Computed values

ScGe₂SbTe₅ in P3m1, No. 156 (+2% (0001) biaxial strain, out-of-plane dimension fixed) was studied in rev-vdW-DF2, where its nearest-neighbor distance averaged over all atoms equals 2.960 Å, its smallest first-neighbour distance of antimony equals 2.998 Å and its d_max from Sb to its first coordination shell equals 3.292 Å.
β-tin Si (uniaxially strained by +4.5% along [110]) was studied in PBEsol, where its lowest optical-branch frequency at the BZ center (negative for an imaginary mode) equals 110.4 cm-1.
Within PBEsol, Ni4GeSi3 in R3 (+2.4% shear strain between [11-20] and [0001]) is found to have a density of states within about 0.2 eV of the Fermi energy of 0.345 states/eV per atom, a strain energy per atom of 0.790 meV atom⁻¹ and a shear stress τ of 0.835 GPa.
Within LDA, InTe in Pnnm, No. 58 is found to have a cell volume per atom of 29 Å³ per atom. When InTe (Fm-3m) is measured, the volume is 29.22 Å³/atom (diffraction).
Within PBE, MgZnSSe in P3m1 (on the lattice of CdZnSSe) is found to have an electron effective mass of 0.17 mₑ.
Co₂SrAs₂ in I4/mmm, No. 139 was studied in PBEsol, where its a-axis length equals 3.911 Å, its unit-cell edge length c equals 11.47 Å, its density equals 6.723 g/cc, its nearest-neighbor distance averaged over all atoms equals 2.488 Å, its smallest first-neighbour distance of cobalt equals 2.305 Å and its d_max from Co to its first coordination shell equals 2.305 Å. As measured, Co2SrAs2 (I4/mmm) has a = 3.955 Å (single crystal, single-crystal XRD).
Cd2LaTaN4 in I-4m2 was studied in MACE-MPA-0 (machine-learned potential), where its lowest optical-branch frequency at the BZ center (negative for an imaginary mode) equals -230.9 cm-1.
Within PBE+D3(BJ), GaB₃N₂Sb₂ in Cm, No. 8 is found to have a heat of formation of 0.0 eV/atom.
Ge3Si5 in P3m1 was studied in PBE, where its cell volume per atom equals 22 Å³ per atom.
Within WC, a sheet of NbSTe is found to have a theoretical Eg of 0.0 eV.
ZnVO3 in Cmcm was studied in PBEsol, where its maximum local spin moment equals 0.994 μB.
Within PBEsol, PdPt₃Si₄ in Pm, No. 6 (uniaxially strained by -0.75% along [100]) is found to have a cell volume per atom of 15 Å³ per atom.
HfTaSi4 in F222 was studied in PET-OMAD-S (machine-learned potential), where its heat of formation equals -0.6 eV/atom.
Within HSE06@PBE, ordered Ge₀.₁₈₇₅Si₀.₈₁₂₅ in Cm, No. 8 (+1.6% (001) biaxial strain, out-of-plane dimension fixed) is found to have a theoretical Eg of 1.0 eV.
CuSO₄ in F4̄3m, No. 216 was studied in LDA, where its total magnetic moment per atom equals 0.2 μB per atom.
HgCaAs in P6₃/mmc, No. 194 was studied in LDA, where its cell volume per atom equals 22 Å³ per atom.
Hg₄GeS₆ in Cc, No. 9 (under biaxial strain of +0.75% in the (001) plane) was studied in PBE, where its d_max from Ge to its first coordination shell equals 2.254 Å and its relative change in the (001) interplanar spacing equals -0.554 %.
Within LDA, Y3In5N8 in Cmm2 (on the lattice of Y3Sc5N8) is found to have a nearest-neighbor distance averaged over all atoms of 2.269 Å and a ⟨dNN⟩ (In site, 6-fold coordination) of 2.285 Å.
Within PBE, Ga₄Ag₃ in Amm2, No. 38 is found to have a cell volume per atom of 18 Å³ per atom.
Within PBE, an isolated sheet of ordered W₀.₅Mo₀.₅S₂ (biaxial in-plane strain ε = -0.5%) is found to have an E_vac − E_CBM of 4.0 eV.
Within PET-OMat-S (machine-learned potential), Ga2NP in P3m1 is found to have a lowest optical-branch frequency at the BZ center (negative for an imaginary mode) of 90.90 cm-1.
VCrO₃ in R3c, No. 161 was studied in PET-OMat-S (machine-learned potential), where its cell volume per atom equals 11 Å³ per atom.
Sn2GeSe6 in P-31m was studied in MACE-MPA-0+D3(BJ) (machine-learned potential), where its elastic stiffness c44 equals 7.16 GPa and its Voigt-Reuss-Hill Poisson ratio ν_VRH equals 0.261.
Within PBEsol, FeNiP2Br2 in Pm is found to have a cell volume per atom of 17 Å³ per atom.
Within LDA, ordered W₀.₅Mo₀.₅N in P3m1, No. 156 (+1.5% (0001) biaxial strain, out-of-plane dimension fixed) is found to have a nearest-neighbor distance averaged over all atoms of 2.155 Å, a smallest first-neighbour distance of nitrogen of 2.131 Å and a d_max from N to its first coordination shell of 2.239 Å.
Nb₂LiCsO₆ in P4/mmm, No. 123 was studied in PBE (remark: doubtful: it includes the strain energy of another functional's geometry), where its heat of formation equals -2.3 eV/atom.
SiPCl in Ima2, No. 46 was studied in PBE+D3(BJ), where its cell volume per atom equals 25 Å³ per atom.
Al₂Ga₆NP₇ in Pm, No. 6 (under biaxial strain of -1.6% in the (100) plane) was studied in PBE, where its electron effective mass equals 0.17 mₑ.
Within PBE, Sn₃HfO₈ in P4̄m2, No. 115 (under an applied pressure of 8 GPa) is found to have a theoretical lowest direct band-gap energy E_dir of 1.527 eV.
AlGa₂In₂N₅ in C222₁, No. 20 (uniaxially strained by +0.5% along [010]) was studied in GFN1-xTB (tight binding), where its strain energy per atom equals 0.090 meV atom⁻¹ and its uniaxial stress σ (positive in tension) equals 0.381 GPa.
CdPbS₂ in I4/mcm, No. 140 (under an applied pressure of 3 GPa) was studied in r2SCAN, where its cell volume per atom equals 22 Å³ per atom.
Within HSE06@PBE, GaAlN2 in R3m is found to have a theoretical lowest direct band-gap energy E_dir of 4.016 eV.